Computed values

Ag2SiTe3 [P2_1/c], neutral vacancy on the Ag sublattice (VAg) (site 1 of 2), simulation box of 24 atoms by PBEsol+D3(BJ) → calculated widest DOS gap near the Fermi level E_F 0.451 eV, calculated HOMO-LUMO energy gap ΔE_HL 0.000 eV
SrHI [P4/nmm], Br substituting for I (BrI), 12.5% Br substitution by HSE03+SOC → calculated widest DOS gap near the Fermi level E_F 4.010 eV, calculated HOMO-LUMO energy gap ΔE_HL 4.010 eV
ordered Mg0.75Zn0.25O [C2/m], In substituting for Mg (InMg) (site 3 of 3), substitution level 1/12 by DFT-HSE06 → calculated widest DOS gap near the Fermi level E_F 3.419 eV, calculated HOMO-LUMO energy gap ΔE_HL 0.000 eV
Ge2PtS2Te2, neutral Ge-on-Pt antisite in a sheet, 35-atom cell by HISS → calculated widest DOS gap near the Fermi level E_F 1.305 eV, calculated HOMO-LUMO energy gap ΔE_HL 1.305 eV
Sc3Ga2Al3N8 [P3m1], In substituting for Ga (InGa) (site 2 of 2), substitution level 1/6 by DFT (LDA) → calculated widest DOS gap near the Fermi level E_F 2.376 eV, calculated HOMO-LUMO energy gap ΔE_HL 2.376 eV
orthorhombic perovskite BaTiO3, Ni substituting for Ti (NiTi), substitution level 1/8 by r²SCAN0 (remark: doubtful) → calculated widest DOS gap near the Fermi level E_F 2.961 eV; vs measured: undoped BaTiO3 (perovskite, P4mm): band gap = 3.3 eV (approximate)
MgZn5O6 [Pm], Ag substituting for Zn (AgZn) (site 3 of 5), substitution level 1/10 by PBEsol+D3(BJ) → calculated widest DOS gap near the Fermi level E_F 0.412 eV, calculated HOMO-LUMO energy gap ΔE_HL 0.000 eV
ordered Cd0.6Zn0.4S [Imm2] by DFT-PBEsol → calculated widest DOS gap near the Fermi level E_F 1.280 eV, calculated HOMO-LUMO energy gap ΔE_HL 1.280 eV
SrZn2F6 [P-31m], neutral vacancy on the F sublattice (VF), simulation box of 27 atoms by mBEEF → calculated widest DOS gap near the Fermi level E_F 3.158 eV, calculated HOMO-LUMO energy gap ΔE_HL 0.788 eV
AgAlS2 [P3m1], Ru substituting for Ag (RuAg), substitution level 1/9 by DFT-HSE06 (remark: doubtful) → calculated widest DOS gap near the Fermi level E_F 1.872 eV; vs measured: AgAlS2 (I-42d): band gap = 3.19 eV (the energy of the direct band-edge exciton, at 300 K, by thermoreflectance spectroscopy, on a single crystal)
CaYCuTe3 [Cmcm], Mg substituting for Cu (MgCu), substitution level 1/6 by DFT-PBEsol → calculated widest DOS gap near the Fermi level E_F 0.495 eV, calculated HOMO-LUMO energy gap ΔE_HL 0.000 eV
Li2PdTeO6 [R3], neutral Pd vacancy, 40-atom cell by M06-SX → calculated widest DOS gap near the Fermi level E_F 3.133 eV, calculated HOMO-LUMO energy gap ΔE_HL 0.368 eV